| Crystal | Space group | System | Method | Volume [Å³/atom] | lab value |
|---|---|---|---|---|---|
| ordered PbHf₀.₅Ti₀.₅O₃ | P4mm | - | MACE-MPA-0+D3(BJ) (machine-learned potential) | 13.6 | - |
| Pb2CaI6 | P3m1 | - | PBE+D3(BJ) | 41.0 | - |
| Au₇Zn | P2/m | uniaxial [010] strain of +0.75% | DFT (PBEsol) | 16.7 | - |
| In4GaBP6 | Cm | - | r2SCAN meta-GGA | 22.1 | - |
| CdNa₂Sn | P6₃/mmc | - | DFT (PBEsol) | 26.6 | volume = 27.25 Å³/atom (diffraction) |
| Sc₂SeTe₂ | R3̄m | - | PBE+D3(BJ) | 25.9 | - |
| GeN₄Si₂ | P2₁/m | +2% biaxial strain parallel to (001) | GFN1-xTB (tight binding) | 12.1 | - |
| LaPb₃ | Pm3̄m | - | rev-vdW-DF2 | 31.4 | volume = 29.52 Å³/atom (diffraction) |
| CO₂ | C2/c | - | DFT (PBEsol) | 7.7 | CO2 (Pa-3): volume = 14.82 Å³/atom (150 K, diffraction) |
| elpasolite AgBiCl₆Cs₂ | - | - | MACE-MPA-0 (machine-learned potential) | 33.3 | volume = 31.43 Å³/atom (293 K, diffraction) |
| AuBiF₄ | Cmmm | - | rev-vdW-DF2 | 19.2 | - |
| zinc-blende GaN | F4̄3m | uniaxial [111] strain of +1% | DFT (PBEsol) | 11.4 | unstrained GaN (P63mc): volume = 11.52 Å³/atom (diffraction) |
| Co₃PtSi₂Ti₂ | Pm | - | r2SCAN meta-GGA | 12.8 | - |
| rhombohedral Sb | R3̄m | - | r2SCAN meta-GGA | 31.5 | volume = 30.21 Å³/atom (299 K, diffraction) |
| HfO₃Sr | Pm3̄m | P = 20 GPa | rSCAN | 12.7 | - |
| C15 W₂Zr | - | +0.75% biaxial strain parallel to (001) | r2SCAN meta-GGA | 18.5 | unstrained W2Zr (Fd-3m): volume = 18.36 Å³/atom (diffraction) |